Calculated properties

- Y2TiMoCSi2 [Cm]: vdW-DF-cx theoretical band gap 0.00 eV
- B4N2PSb [Cm], -3% biaxial strain in the (100) plane, other dimensions held: r2SCAN+rVV10 theoretical band gap 0.00 eV
- wurtzite zinc telluride: WC theoretical band gap 1.23 eV [observed: ZnTe (P63mc): band gap 2.3 eV (nanostructure, micro-photoluminescence of single nanowires at room temperature)]
- Rb2FeF5 [P4/mmm], -1.5% uniaxial strain along [001]: HSE06 (remark: doubtful: two programs disagree under PBEsol) theoretical band gap 4.84 eV